Simulation summary

Measurements on OsB2 (orthorhombic, Pmmn) at ambient pressure find a resistivity of 36 μΩ cm (ceramic, 300 K, four-probe ac resistivity). Calculations on orthorhombic osmium diboride (pressurized to 6 GPa) with GGA-PBEsol yield a ρ(300 K) of 24 μΩ cm.